First-principles data

* FeNbO6Sr2 in Fm-3m: r2SCAN largest atomic magnetic moment 3.92 μB, saturation magnetization 0.00 T, min(E_non-FM) − E_FM -37 meV per magnetic atom
* Al11Ba4Sn12 in I-43m: r2SCAN+rVV10 net spin moment 0.00 μ_B/atom
* CsKO3Sn2 in R-3m: PBE calculated E_gap 1.08 eV
* BaNiSb2 in Cccm: PBE ρ 6.41 g/cc, formation energy with respect to competing phases 66 meV/atom, cohesive energy (E_coh) 3.59 eV/atom, N(E_F) 0.58 per eV per atom
* Cl6Na3V in P6_3/mcm, ion: Na, by: vacancy: the learned potential PET-OMat (on structures that it relaxed and DFT didn't) Na vacancy migration barrier from a machine-learned potential 0.34 eV, MLIP migration energy for three-dimensional vacancy-mediated Na diffusion 0.34 eV
* PbF2 in Fm-3m: G₀W₀@r2SCAN (with r2SCAN's spin-orbit coupling added) calculated direct QP gap (G₀W₀+SOC) 6.87 eV, smallest vertical gap minus band gap by single-shot GW including spin-orbit effects 0.15 eV
* BaGeN4W in I-4: HSE06 calculated E_gap 3.63 eV
* LuSe2Tl in R-3m: DD-r2SCANH with spin-orbit coupling DD-r2SCANH minimum direct gap minus fundamental gap 1.18 eV
* H6I2N2Ni in C2/m: r2SCAN+rVV10 ρ 3.77 g/cc, formation energy with respect to competing phases -24 meV/atom, cohesive energy (E_coh) 3.31 eV/atom
* F2H2MgO4S in P2_1/c: HSE06+D3 E_form -1.93 eV/atom
* CMn3P in Cmcm: r2SCAN ρ 6.28 g/cc, formation energy with respect to competing phases 47 meV/atom, cohesive energy (E_coh) 4.44 eV/atom, N(E_F) 0.42 per eV per atom
* BeLi4N2 in R-3m: PBE V/N 9.4 Å³ per atom
* CsLuCd3Te5 in P3m1: r2SCAN net spin moment 0.00 μ_B/atom
* ErPtZn in Pnma: r2SCAN E_form -1.08 eV/atom
* LuUAs2 in R-3m: r2SCAN largest atomic magnetic moment 2.38 μB, saturation magnetization 0.00 T, magnitude of the spin polarization at the Fermi level 0.0 %, min(E_non-FM) − E_FM -15 meV per magnetic atom
* BiKPb in P6_3mc: HSE06 calculated direct gap E_g^dir 0.55 eV
* BiCr2O6 in P-31m: r2SCAN+U largest atomic magnetic moment 1.69 μB, saturation magnetization 0.34 T, magnitude of the spin polarization at the Fermi level 93 %, min(E_non-FM) − E_FM 25 meV per magnetic atom
* Ac2NaO6Re in Fm-3m: r2SCAN calculated E_gap 0.00 eV
* V2O3 in Ia-3: r2SCAN largest atomic magnetic moment 1.65 μB, saturation magnetization 0.91 T, magnitude of the spin polarization at the Fermi level 100 %, min(E_non-FM) − E_FM 7 meV per magnetic atom [measured: ordered moment = 0.71 μB (cubic bixbyite, for V, 4 K, neutron powder diffraction)]
* Cr4F12K3 in Pmm2: r2SCAN+U ρ 3.36 g/cc, formation energy with respect to competing phases 27 meV/atom
* BaC2CdO6 in R-3c: HSE06 calculated direct gap E_g^dir 5.60 eV, ρ 4.39 g/cc, formation energy with respect to competing phases 21 meV/atom
* Ba2CdO3 in Pnma: r2SCAN E_form -2.25 eV/atom
* GdTe6Ti3 in R-3: r2SCAN net spin moment 0.60 μ_B/atom
* Fe3InV2 in P-3m1: PBEsol V/N 12.5 Å³ per atom
* NaO4Tc in I-42m: r2SCAN shear modulus of elasticity 11.3 GPa, Young's modulus (Y) 30 GPa
* Bi2F7Rb in C2/m: HSE06 calculated direct gap E_g^dir 6.61 eV
* Hg2La2O2Te3 in I-4m2: HSE06 calculated E_gap 1.33 eV
* K3SeTe2 in P-62m: r2SCAN+rVV10 calculated E_gap 0.50 eV
* As3Na2RbZn3 in P6_3/mmc: HSE06 calculated E_gap 1.16 eV
* CoCsO2 in P-1: r2SCAN+U largest atomic magnetic moment 2.71 μB, saturation magnetization 0.00 T, min(E_non-FM) − E_FM -238.4 meV per magnetic atom [measured: CoCsO2 (Cmce): ordered moment = 2.628 μB (for Co, 300 K, neutron powder diffraction)]
* HfMnN2 in P3m1: LDA+U spin-spiral rotation angle per unit length (generalized Bloch theorem) 742 ° per nm
* Cd2Cr4S7Se in R3m: r2SCAN ρ 4.41 g/cc, formation energy with respect to competing phases 4 meV/atom, cohesive energy (E_coh) 3.80 eV/atom